crystal; space group; system; method; remark; result; experimental value
A15 Ti₃Pt; -; sheared by +1.5% between the [001] and [110] axes; r2SCAN; -; "mean distance to the nearest neighbour 2.581 Å; shortest distance from Ti to its first shell of neighbours 2.511 Å; longest distance from Ti to its first shell of neighbours 3.092 Å"; -
sodium indium rhodium chloride Na₂InRhCl₆; R3, #146; -; PET-OMat-S+D3(BJ) (machine-learned potential); -; volume 24.5 Å³/atom; -
Sn2Ge3; R-3m; -; r2SCAN; -; "lowest optical phonon at the zone centre (negative if imaginary) 32.04 cm⁻¹; mean lattice thermal conductivity at 300 K 12.85 W/(m K); lattice thermal conductivity across the c axis at 300 K 15.31 W/(m K); mean lattice thermal conductivity at 300 K with a single isotope of each element 13.77 W/(m K)"; -
ScPt3Al2; P4/mmm; on the lattice of ScIr3Al2; PBEsol; -; "density of states within about 0.2 eV of the Fermi level 0.402 states/eV per atom; Drude plasma energy (mean over directions) 6.679 eV; Drude plasma energy (in the basal plane) 7.301 eV; Drude plasma energy (along c) 5.217 eV; resistivity times mean free path, ρλ (mean over directions) 9.104 10⁻¹⁶ Ω m²; resistivity times mean free path, ρλ (in the basal plane) 7.487 10⁻¹⁶ Ω m²"; -
lithium tin oxide Li₂SnO₃; Cmc2₁, #36; -; mTASK; -; electron effective mass 0.65 m_e; -
bismuth sulfide Bi₂S₃; P2₁/m, #11; fixed Bi₂Se₃ cell; HSE06; -; calculated band gap 1.76 eV; unstrained Bi2S3 (orthorhombic, Pnma): band gap = 1.3 eV
Sr-Pd-Al compound SrPdAl₃; Fmm2, #42; -; r2SCAN; -; volume 20.9 Å³/atom; -
L12 Ni₃Pd; -; -; PBEsol; -; bulk modulus 217 GPa; -
calcium zinc oxide CaZnO₂; Cmcm, #63; -; optB88-vdW; -; formation energy -2.52 eV/atom; -
Rb₂HgBr₃Cl; Cm, #8; -; HSE06; doubtful; hole mass (harmonic mean over directions) 1.802 m_e; -
Sr-Ru-Ir compound Sr₈RuIr₃; Pm-3m, #221; -; r2SCAN; -; volume 31.4 Å³/atom; -
TiPt2Se4Te2; P-3m1; +2% uniaxial strain along [11-20]; v2-sregTM; -; magnetic moment 0.03 μB/atom; -
Ba₂Ag₂SeTeH₂; P4mm, #99; -; PET-MAD-S 1.6+D3(BJ) (machine-learned potential); -; "elastic constant C44 26.65 GPa; Poisson's ratio (Hill average) 0.265; longitudinal speed of sound in a polycrystal 3.280 km/s; transverse speed of sound in a polycrystal 1.855 km/s; elastic Debye temperature 215.8 K"; -
potassium platinum sulfide K₂PtS₂; Immm, #71; (010) in-plane biaxial strain of +3%, no out-of-plane cell relaxation; TASK; -; calculated smallest direct gap 2.242 eV; -
GaInAsSb; P3m1, #156; +1.5% isotropic strain within the (11-20) plane; r2SCAN; -; lowest optical phonon at the zone centre (negative if imaginary) 27.89 cm⁻¹; -
HfVSn; I4/mmm; -; r2SCAN; -; density of states within about 0.2 eV of the Fermi level 0.572 states/eV per atom; -